SrBiNO5 [P1]; WC; calculated widest DOS gap near the Fermi level EF: 2.285 eV; calculated energy of the lowest unoccupied state relative to the highest occupied state: 2.285 eV
monoclinic Cd3 S5 Se3 Zn5 [Pm], point defect Bi_Zn (site 3 of 5), substituted fraction x = 1/10; DFT-PBEsol (remark: doubtful: the moment doesn't fit the electron count, so bands are partly filled on this k-mesh); calculated widest DOS gap near the Fermi level EF: 0.963 eV; calculated energy of the lowest unoccupied state relative to the highest occupied state: 0.000 eV
tetragonal Hf1 O8 Ti1 Zr2 [P-42m], neutral point defect Zr_i, simulation box of 24 atoms; DFT (r2SCAN); calculated widest DOS gap near the Fermi level EF: 2.490 eV; calculated energy of the lowest unoccupied state relative to the highest occupied state: 0.775 eV
monoclinic K2 O5 Ti2 [C2/m]; RS-DDH; calculated widest DOS gap near the Fermi level EF: 6.214 eV; calculated energy of the lowest unoccupied state relative to the highest occupied state: 6.214 eV
tetragonal Ag2 Ge1 Mg1 S4 [I-4], point defect Pb_Ge, substituted fraction x = 1/5; MGGAC; calculated widest DOS gap near the Fermi level EF: 1.346 eV; calculated energy of the lowest unoccupied state relative to the highest occupied state: 1.346 eV
Mg2Cd2Se3Te [R3m], As substituting for Te, 1 in 4; DFT-PBEsol (remark: doubtful: the moment doesn't fit the electron count, so bands are partly filled on this k-mesh); calculated widest DOS gap near the Fermi level EF: 0.399 eV; calculated energy of the lowest unoccupied state relative to the highest occupied state: 0.000 eV
KV3O8 [P21/m], Ba substituting for K, 1 in 4; r2SCAN0 (remark: doubtful); calculated widest DOS gap near the Fermi level EF: 2.721 eV; calculated energy of the lowest unoccupied state relative to the highest occupied state: 2.721 eV; vs experimental value: undoped KV3O8 (P21/m): band gap 1.91 eV (powder, diffuse reflectance)
monoclinic Mg1 O6 V2 [C2/m], point defect P_O (5-fold site), substituted fraction x = 1/36; r2SCAN0 (remark: doubtful); calculated widest DOS gap near the Fermi level EF: 3.017 eV; calculated energy of the lowest unoccupied state relative to the highest occupied state: 3.017 eV
monoclinic Cd1 Mg1 S3 Zn1 [Cm], point defect Ga_Cd, 25% Ga doping; EV93; calculated widest DOS gap near the Fermi level EF: 2.275 eV; calculated energy of the lowest unoccupied state relative to the highest occupied state: 0.000 eV
SiO2 [P6322]; DD-RSH-CAM; calculated widest DOS gap near the Fermi level EF: 10.97 eV; calculated energy of the lowest unoccupied state relative to the highest occupied state: 10.97 eV; vs experimental value: SiO2 (phase not stated): band gap 9.0 eV (indirect)
triclinic I1 O3 Se8 Te3 [P1], middle impurity pair; hybrid DFT (HSE06); calculated widest DOS gap near the Fermi level EF: 1.638 eV; calculated energy of the lowest unoccupied state relative to the highest occupied state: 1.638 eV
cubic ordered ZnSe0.25Te0.75 [P-43m], neutral point defect Te_i, simulation box of 32 atoms; RS-DDH; calculated widest DOS gap near the Fermi level EF: 1.927 eV; calculated energy of the lowest unoccupied state relative to the highest occupied state: 1.927 eV
monoclinic ordered In0.75Ga0.25Se [Cm], point defect Pb_In (site 3 of 3), substituted fraction x = 1/12; HSE06+D3(BJ); calculated widest DOS gap near the Fermi level EF: 0.227 eV; calculated energy of the lowest unoccupied state relative to the highest occupied state: 0.000 eV
I2 Mg2 Se1, isolated sheet; HSE12s; calculated widest DOS gap near the Fermi level EF: 3.501 eV; calculated energy of the lowest unoccupied state relative to the highest occupied state: 3.501 eV
rhombohedral Br6 In1 Rb2 Sc1 [R-3], neutral point defect V_Rb, simulation box of 30 atoms; WC; calculated widest DOS gap near the Fermi level EF: 1.970 eV; calculated energy of the lowest unoccupied state relative to the highest occupied state: 0.062 eV
tetragonal Al2 In1 N4 Y1 [I-4], neutral point defect V_Al (site 1 of 2), simulation box of 40 atoms; hybrid DFT (HSE06); calculated widest DOS gap near the Fermi level EF: 0.766 eV; calculated energy of the lowest unoccupied state relative to the highest occupied state: 0.763 eV; total spin moment per cell: 3 μB; largest on-site spin moment: 0.539 μB
1T-HfSe2 [P-3m1]; HSE06+D3(BJ); calculated widest DOS gap near the Fermi level EF: 1.167 eV; calculated energy of the lowest unoccupied state relative to the highest occupied state: 1.167 eV; vs experimental value: band gap 1.13 eV
tetragonal BaTiO3; hybrid DFT (HSE06); calculated widest DOS gap near the Fermi level EF: 3.335 eV; calculated energy of the lowest unoccupied state relative to the highest occupied state: 3.335 eV; vs experimental value: band gap 3.25 eV
trigonal Cl6 In1 Ni1 Rb1 [P312]; DFT (r2SCAN); calculated widest DOS gap near the Fermi level EF: 2.803 eV; calculated energy of the lowest unoccupied state relative to the highest occupied state: 2.803 eV
trigonal Ir1 O6 Po1 Rb1 [P312], neutral point defect Cu_i, simulation box of 27 atoms; hybrid DFT (HSE06); calculated widest DOS gap near the Fermi level EF: 0.569 eV; calculated energy of the lowest unoccupied state relative to the highest occupied state: 0.569 eV; total spin moment per cell: 5 μB; largest on-site spin moment: 1.099 μB
tetragonal O4 Pt1 Sn1 [I41md], point defect N_O (next to 1 Pt and 2 Sn), substituted fraction x = 1/16; hybrid DFT (HSE06); calculated widest DOS gap near the Fermi level EF: 2.483 eV; calculated energy of the lowest unoccupied state relative to the highest occupied state: 2.483 eV; total spin moment per cell: 1 μB; largest on-site spin moment: 0.691 μB
cubic K1 Na1 Rb1 Sb1 [F-43m]; hybrid DFT (HSE06); calculated widest DOS gap near the Fermi level EF: 1.357 eV; calculated energy of the lowest unoccupied state relative to the highest occupied state: 1.357 eV
cubic I1 K2 La1 O6 [Fm-3m], neutral point defect V_I, simulation box of 40 atoms; DFT-PBEsol (remark: doubtful: the moment doesn't fit the electron count, so bands are partly filled on this k-mesh); calculated widest DOS gap near the Fermi level EF: 1.644 eV; calculated energy of the lowest unoccupied state relative to the highest occupied state: 0.000 eV
bandylite (H4CuBO4Cl), neutral point defect V_Cu, simulation box of 44 atoms; hybrid DFT (HSE06); calculated widest DOS gap near the Fermi level EF: 2.829 eV; calculated energy of the lowest unoccupied state relative to the highest occupied state: 0.030 eV; total spin moment per cell: 5 μB; largest on-site spin moment: 0.993 μB
YTeBr [Pmmn], Lu substituting for Y, 1 in 8; r2SCAN+D3(BJ); calculated widest DOS gap near the Fermi level EF: 1.604 eV; calculated energy of the lowest unoccupied state relative to the highest occupied state: 1.604 eV
monoclinic As2 Ga1 In2 P1 [Pm], neutral point defect P_As (site 1 of 4), simulation box of 24 atoms; DFT (r2SCAN); calculated widest DOS gap near the Fermi level EF: 0.321 eV; calculated energy of the lowest unoccupied state relative to the highest occupied state: 0.321 eV
Ca2ZrPbO6 [R3], S substituting for O (site 1 of 2), 1 in 24; DFT (LDA); calculated widest DOS gap near the Fermi level EF: 1.689 eV; calculated energy of the lowest unoccupied state relative to the highest occupied state: 1.689 eV
monoclinic I4 In2 Sr1 [C2/m], point defect Br_I (3-fold site), substituted fraction x = 1/20; rVV10; calculated widest DOS gap near the Fermi level EF: 2.258 eV; calculated energy of the lowest unoccupied state relative to the highest occupied state: 2.258 eV
orthorhombic ordered In0.25Al0.75N [Cmmm], neutral point defect Al_In, simulation box of 32 atoms; hybrid DFT (HSE06); calculated widest DOS gap near the Fermi level EF: 4.429 eV; calculated energy of the lowest unoccupied state relative to the highest occupied state: 4.429 eV
montroydite (HgO); r2SCAN+rVV10; calculated widest DOS gap near the Fermi level EF: 1.518 eV; calculated energy of the lowest unoccupied state relative to the highest occupied state: 1.518 eV; vs experimental value: band gap 2.19 eV (powder, photoconductivity)
monoclinic Cd1 O7 Zn6 [C2]; hybrid DFT (HSE06); calculated widest DOS gap near the Fermi level EF: 2.080 eV; calculated energy of the lowest unoccupied state relative to the highest occupied state: 2.080 eV
α-K3NiO2, neutral point defect V_K (4-fold site), simulation box of 24 atoms; DFT (r2SCAN); calculated widest DOS gap near the Fermi level EF: 0.749 eV; calculated energy of the lowest unoccupied state relative to the highest occupied state: 0.000 eV